LiNbO3 in P4mm / LDA / cell volume per atom 12.0 Å3/atom [lab value: LiNbO3 (R3c): volume = 10.63 Å³/atom (293 K, diffraction)]
cotunnite hafnia in Pnma, No. 62, -3% biaxial strain parallel to (001) / PBEsol / cell volume per atom 9.3 Å3/atom [lab value: unstrained HfO2 (P21/c): volume = 11.53 Å³/atom (diffraction)]
monoclinic CuBSSe in Cc, No. 9, under an applied pressure of 4 GPa / CHGNet 0.3.0 (machine-learned potential) / cell volume per atom 14.9 Å3/atom
tetragonal Pb3Cd2S5 in I4/mmm, No. 139, -0.75% biaxial strain parallel to (100) / r2SCAN / cell volume per atom 24.1 Å3/atom